Simulation summary

Calculations on CaGd2InS in P4/mmm with BLYP+U (remark: not the ground state) yield an atomic volume of 30.5 Å³ per atom.
With HSE06, we obtain for PtTe5 in P2/m an atomic volume of 29.6 Å³ per atom.
Calculations on ordered Hg0.5Zn0.5Se in P-4m2 with TASK yield a CBM effective mass of 0.09 m_e.
Calculations on MgNY3 in Pm-3m with TM yield an E_f of -0.79 eV per atom.
Calculations on Pt2CdCu in P4mm (on the lattice of Pt2AuCu) with PBEsol yield an ab-plane electron-phonon resistivity at 300 K of 4.872 μΩ·cm, an e-ph coupling constant of 0.206 and an electron mean free path λ (300 K) of 16.14 nm.
Calculations on beta-cristobalite O2Si in I-42d ((100) biaxial strain, ε = +4.5%) with PET-MAD-S 1.6+D3(BJ) (machine-learned potential) yield an atomic volume of 16.1 Å³ per atom. Measurements on unstrained O2Si (P3221) find a volume of 12.56 Å³/atom (diffraction).
Calculations on Au2BaSn in R-3m with PBEsol yield a D(E) averaged from about 0.2 eV below to about 0.2 eV above E_F of 0.458 states/eV per atom, an average band velocity magnitude at E_F of 6.765 10⁵ m/s, a Hill-averaged shear modulus G_H of 18.83 GPa, a VRH Young's modulus of 50.40 GPa, an elastic constant C11 of 87.84 GPa and an elastic constant C12 of 45.03 GPa.
With BLYP, we obtain for ordered Ta1.5Nb1.5Pt in R32 (remark: doubtful: the average over energy may be far from the value at the Fermi level itself, and can even change the other way) a D(E) averaged from about 0.2 eV below to about 0.2 eV above E_F of 1.209 states/eV per atom.